crystal; symmetry; system; method; remark; V/N [Å³ per atom]; observed
monoclinic Co2 Ge1 Si1; #4; uniaxial strain ε = +1.2% along [001]; DFT (PBEsol); -; 11; -
orthorhombic titanium niobium vanadium oxide (Ti2NbVO8); #35; uniaxial strain ε = +1.2% along [010]; MACE-MPA-0 (machine-learned potential); -; 11; -
orthorhombic Co-Pd compound Co3Pd; #44; spins antiparallel between neighbouring (100) planes; DFT (PBE); -; 12; -
monoclinic Br4 Cu1 Sb1; #10; -; PBEsol+D3; -; 26; -
trigonal Te; P3121; -; DFT-LDA; -; 32; volume 33.77 Å³/atom (diffraction)
orthorhombic C1 Ge4 Si5; #44; (001) biaxial strain, ε = +1%; DFT (PBEsol); -; 19; -
trigonal Al2 P1 Sb1; #156; uniaxial strain ε = -1.5% along [11-20]; DFT (PBEsol); -; 24; -
HfZr2SiO8; I-4; -; PET-OMAD-S (machine-learned potential); -; 11; -
Mg2TiGeO6; R3; -2.4% biaxial strain in the (10-10) plane; MACE-MPA-0 (machine-learned potential); -; 10; -
NiCdCuAl; F-43m; -; DFT (PBE); -; 14; -
monoclinic Ge1 N4 Si2; #11; uniaxial strain ε = -2% along [100]; GFN1-xTB (tight binding); -; 12; -
trigonal C2 Si1 Ta1; #156; P3m1-ordered, unlike-pair fraction 12%; DFT (PBE); -; 12; -
D019 MoCo3; P63/mmc; -; r2SCAN meta-GGA; doubtful; 11; volume 11.69 Å³/atom (diffraction)
ScHfCu2; P4/mmm; +1% uniaxial strain along [100]; DFT (PBE); -; 17; -
NaSn2AsBr2; P-6m2; -; SevenNet-l3i5 (machine-learned potential); -; 30; -
rhombohedral Ge4 S2 Se3 Sn1; #160; -; DFT (PBE); -; 24; -